DFT results

## AsBiO4 (Cmcm)
WC results
calculated band gap: 1.83 eV

## Bi4Si3O12 (I-43d)
rev-vdW-DF2 results
calculated band gap: 4.02 eV
expt.: optical gap = 4.35 eV (single crystal, transmission cut-off wavelength)